Computed values

formula	space group	case	theory	volume [Å³ per atom]	expt.
CuRuW2Nb4	#166	-	r2SCAN	16.2	-
SnAg2CaTe4	#121	-	r2SCAN	36.0	-
Ti3Al	P63/mmc	-	HSE06	16.4	volume 16.72 Å³/atom (300 K, diffraction)
Nb3TeI7	#156	+0.8% uniaxial strain along [11-20]	rev-vdW-DF2	31.9	-
Ru7Pt	Fmm2	-	r2SCAN	13.7	-
PbCoRuO6	#163	-	MACE-MPA-0 (machine-learned potential)	12.8	-
TbNaO2	#166	-	HSE06	14.2	-
AgPt2Mg6	#164	-	HSE06	17.8	-
GaAlHf6N2	#38	+1.6% uniaxial strain along [001]	BEEF-vdW	16.8	-
Na2LaRuO6	Fm-3m	-	MACE-MPA-0 (machine-learned potential)	15.3	-
Mo3W2Ta3	#71	+2.4% uniaxial strain along [010]	PBEsol	16.3	-
Mo2W3Ta2	#166	-1% biaxial strain in the (0001) plane	HSE06	16.0	-
C2H8MgN2O4S2	#14	at 8 GPa	r2SCAN+D3(BJ)	9.0	C2H8MgN2O4S2 (P21/c) at ambient pressure: volume 12.83 Å³/atom (diffraction)
MnPt4Fe5	#123	-	HSE06	14.3	-
C6H16I2N2Pd	#15	at 2 GPa	r2SCAN+rVV10	9.6	C6H16I2N2Pd (C2/c) at ambient pressure: volume 10.84 Å³/atom (100 K, diffraction)
SnRhTe	#14	+1.5% biaxial strain in the (010) plane	PBEsol	22.5	-
C7H4Cl2O	#4	-3% biaxial strain in the (001) plane	HSE06+D3	12.6	unstrained C7H4Cl2O (P21): volume 12.56 Å³/atom (120 K, diffraction)
Cu5Au	#59	-1.5% uniaxial strain along [001]	PBEsol	12.3	-
Pd3MoSi5	#156	-	mBEEF	15.8	-
W7Ta	#12	+1.6% uniaxial strain along [100]	PBEsol	16.0	-
CsKPdSi2	P-6m2	-	vdW-DF-C09	38.8	-
PbHg3SSe3	P3m1	-	PET-OMAD-S (machine-learned potential)	30.0	-
Sc8Si2N2Se3S	#12	-	r2SCAN	17.9	-
D03-ordered triiron aluminide	-	-	TM	11.5	-